Simulation summary

ferroelectric LiTaO3 (R3c), +1.2% biaxial strain in the (0001) plane / PET-OMat-S (machine-learned potential) / volume 11.0 Å³/atom; vs experimental value: unstrained LiTaO3 (R3c): volume = 10.57 Å³/atom (293 K, diffraction)
Sn<sub>6</sub>S<sub>5</sub>Se (Amm2, #38), biaxial ε<sub>∥</sub> = -2%, (001) plane / rev-vdW-DF2 / volume 23.9 Å³/atom
Li<sub>4</sub>Sb<sub>3</sub>Br<sub>3</sub> (Cm, #8) / DFT (PBEsol) / volume 27.8 Å³/atom
Sr2InTaO6 (Fm-3m) / r2SCAN meta-GGA / volume 13.7 Å³/atom; vs experimental value: volume = 13.84 Å³/atom (diffraction)
PdAuBi<sub>8</sub> (C222, #21), uniaxial strain ∥ [010]: -1.5% / DFT (PBEsol) / volume 28.1 Å³/atom
NbMo3 (R-3m) / DFT (PBEsol) / volume 15.8 Å³/atom
ZnLi (Pm-3m, #221) / PET-MAD-S 1.6 (machine-learned potential) / volume 14.3 Å³/atom; vs experimental value: ZnLi (Fd-3m): volume = 15.14 Å³/atom (diffraction)
TiMoN (I41md) / SevenNet-l3i5 (machine-learned potential) / volume 12.2 Å³/atom